Computed values

Within SevenNet-0 (machine-learned potential), HfZr3O8 (space group P-4m2) is found to have a mean atomic volume of 11.6 A^3/atom.

Within DFT-r2SCAN, PbSnBa2O6 (space group #123) (P4/mmm atomic arrangement with 67% mixed pairs) is found to have a density of 7.693 g/cc and a ⟨dNN⟩ of 2.257 Å.

InPdK (space group #216) (under an applied pressure of 1.5 GPa) was studied in DFT-PBE, where its near-Fermi-level density of states (DOS, window half-width ≈ 0.2 eV) equals 0.522 states/eV per atom.

GeSb (space group Fm-3m) was studied in DFT-PBE, where its average Fermi velocity equals 13.97 10⁵ m/s.

Within DFT-PBE, TiGe3O8 (space group C2/m) (+2% biaxial strain in the (010) plane, other dimensions held) is found to have a directionally averaged hole effective mass (harmonic mean) of 1.550 m0.

AlSc2YN4 (space group #119) was studied in PET-OMat-S+D3(BJ) (machine-learned potential), where its lowest zone-center optical phonon frequency (negative if imaginary) equals -194.7 cm⁻¹.

TiSn3S8 (space group R-3m) was studied in SevenNet-l3i5 (machine-learned potential), where its bulk modulus equals 38 GPa.

Within DFT-r2SCAN, CaKCO3F (space group #187) ((0001)-plane biaxial strain: +1%) is found to have a CBM effective mass of 0.61 m0.

Within DFT-PBE, SnPb3S2Se2 (space group #47) is found to have a formation energy from the elements of -0.50 eV atom⁻¹.

Within PET-OMat-S (machine-learned potential), gold (space group #225) is found to have a bulk modulus of 131 GPa. As measured, it has a bulk modulus of 167 GPa.

Within optB88-vdW, MoSeTe (space group P-6m2) is found to have a formation energy from the elements of -0.42 eV atom⁻¹.

TeMoO6 (space group #123) was studied in PET-MAD-S 1.6 (machine-learned potential), where its G_VRH equals 127.6 GPa, its Hill Young's modulus EH equals 315.9 GPa, its C11 equals 569.0 GPa, its C12 equals 16.63 GPa, its C13 equals 19.39 GPa and its C33 equals 560.2 GPa.

Hg2SSe (space group #156) was studied in Stillinger-Weber (force field), where its G_VRH equals 21.29 GPa, its Hill Young's modulus EH equals 57.07 GPa, its C11 equals 89.76 GPa, its C12 equals 46.86 GPa, its C13 equals 42.13 GPa and its C33 equals 93.55 GPa.

A sheet of Pb2SSe was studied in DFT-HSE06 (remark: doubtful), where its E_vac − E_CBM equals 2.70 eV.

Mg2SrSb2 (space group #164) was studied in PET-MAD-S 1.6 (machine-learned potential), where its bulk modulus equals 38 GPa.

PtZn2 (space group Fm-3m) was studied in PET-OMat-S (machine-learned potential), where its bulk modulus equals 96 GPa.

Tl2HgC2 (space group #164) was studied in rev-vdW-DF2, where its formation energy from the elements equals 1.65 eV atom⁻¹.

Sc2Fe21B6 (space group Fm-3m) was studied in DFT-PBE, where its net magnetic moment μ equals 1.42 μ_B/atom.

Within rev-vdW-DF2, CdSn2GeO4 (space group Cm) is found to have a directionally averaged hole effective mass (harmonic mean) of 1.647 m0.

Within PBE+D3(BJ), PdTa2S2Se4 (space group C2/m) is found to have a formation energy from the elements of -0.76 eV atom⁻¹.

Al2GaP2As (space group Imm2) was studied in HSE06@PBE, where its calculated band gap Eg equals 2.16 eV.

Cu2PBr (space group #187) (under an applied pressure of 2 GPa) was studied in optB88-vdW, where its mean atomic volume equals 20.4 A^3/atom.

fcc copper was studied in rSCAN, where its mean atomic volume equals 11.5 A^3/atom. When it is measured, the volume is 11.83 Å³/atom (diffraction).

Within PBE+U, W2CrLiO8 (space group #15) is found to have a mean atomic volume of 11.3 A^3/atom.